Computed values

Crystal	Space group	Theory	Remark	Result	experimental value
Pd2BaO4	I41/a	HSE06	-	calculated minimum direct energy gap 0.56 eV	-
Cr2Ge2O7	C2/m	HSE06	-	calculated minimum direct energy gap 4.36 eV	-
CrLaF7	P21/c	HSE06	-	calculated minimum direct energy gap 3.16 eV	-
C6H6N2O5	P-1	HSE06	-	calculated minimum direct energy gap 3.87 eV; bandgap calculated with spin–orbit coupling (SOC) 3.85 eV	-
P4S10	P-1	r2SCAN+rVV10	-	calculated minimum direct energy gap 2.67 eV	-
GeS	P63mc	HSE06	-	calculated minimum direct energy gap 2.17 eV; bandgap calculated with spin–orbit coupling (SOC) 0.92 eV	GeS (Pnma): smallest direct gap = 1.6 eV (single crystal, room-temperature absorption); GeS (orthorhombic, Pnma): band gap = 1.8 eV
URbCs2Se4	P2/m	HSE06	-	calculated minimum direct energy gap 1.77 eV	-
RhNiSr2O6	I4/m	HSE06	-	calculated minimum direct energy gap 1.28 eV	-
Ba2TiSe4	I4/mmm	HSE06	-	calculated minimum direct energy gap 0.47 eV; bandgap calculated with spin–orbit coupling (SOC) 0.16 eV; calculated min. direct gap (incl. SOC) 0.33 eV	-
CrAgRb2Cl6	P-3m1	HSE06	-	calculated minimum direct energy gap 3.13 eV	-
CdAt2	R-3m	HSE06	-	calculated minimum direct energy gap 2.34 eV; bandgap calculated with spin–orbit coupling (SOC) 1.22 eV; calculated min. direct gap (incl. SOC) 1.42 eV	-
MgTiNi2Bi2	I-42d	HSE06	-	calculated minimum direct energy gap 0.47 eV; bandgap calculated with spin–orbit coupling (SOC) 0.43 eV; calculated min. direct gap (incl. SOC) 0.47 eV	-
C10H8Cl2N2O2	Cc	HSE06	-	calculated minimum direct energy gap 4.40 eV; bandgap calculated with spin–orbit coupling (SOC) 4.38 eV	-
TaBi2O5F	Pca21	HSE06	-	calculated minimum direct energy gap 3.96 eV; bandgap calculated with spin–orbit coupling (SOC) 3.37 eV; calculated min. direct gap (incl. SOC) 3.37 eV	-
AgHgSeCl	Pbam	r2SCAN+rVV10	-	calculated minimum direct energy gap 1.19 eV; bandgap calculated with spin–orbit coupling (SOC) 1.20 eV	-
Rb2GeBr6	Fm-3m	HSE06	-	calculated minimum direct energy gap 1.60 eV; bandgap calculated with spin–orbit coupling (SOC) 1.53 eV	-
HfSeS	P3m1	GW (G0W0 from r2SCAN)	-	calculated minimum direct energy gap 2.76 eV; Z_VBM 0.77; Z_CBM 0.77; bandgap calculated with spin–orbit coupling (SOC) 1.67 eV; calculated min. direct gap (incl. SOC) 2.58 eV	-
OsKH2Cl8	P-1	HSE06	-	calculated minimum direct energy gap 2.35 eV	-
Al(NH3)2F3	C2/m	HSE06	-	calculated minimum direct energy gap 8.16 eV; bandgap calculated with spin–orbit coupling (SOC) 8.16 eV	-
InScSe2	R-3m	HSE06	-	calculated minimum direct energy gap 1.45 eV; bandgap calculated with spin–orbit coupling (SOC) 0.46 eV	-
In2HgPbI4	C2/m	r2SCAN+rVV10	-	calculated minimum direct energy gap 1.56 eV; bandgap calculated with spin–orbit coupling (SOC) 1.13 eV	-
Y2ErCs3S6	C2/m	HSE06	4f levels left out	calculated minimum direct energy gap 3.39 eV	-
Mn2Ba2OSe2F2	I4/mmm	HSE06	-	calculated minimum direct energy gap 3.16 eV	-
ZnF2·4H2O	Pca21	r2SCAN+rVV10	-	calculated minimum direct energy gap 5.43 eV	-
InAsS3	Pnma	HSE06	-	calculated minimum direct energy gap 1.72 eV; bandgap calculated with spin–orbit coupling (SOC) 1.65 eV	-
PaLiRbSe3	Cmcm	r2SCAN+rVV10	-	calculated minimum direct energy gap 0.87 eV; bandgap calculated with spin–orbit coupling (SOC) 0.72 eV	-
MnSrNa2Br8	P2/m	r2SCAN+U+rVV10	-	calculated minimum direct energy gap 0.28 eV	-
C15H14O5S	P-1	HSE06	-	calculated minimum direct energy gap 3.57 eV; bandgap calculated with spin–orbit coupling (SOC) 3.56 eV	-
BiTm2Tl3Te6	C2/m	HSE06	4f levels left out	calculated minimum direct energy gap 1.26 eV	-
Mn3MgCuO8	C2/m	r2SCAN+U	-	calculated minimum direct energy gap 1.52 eV	-
K3Fe2P3O12	C2/c	HSE06	-	calculated minimum direct energy gap 3.82 eV	-
C13H14BrNO4	C2	r2SCAN+rVV10	-	calculated minimum direct energy gap 2.80 eV	-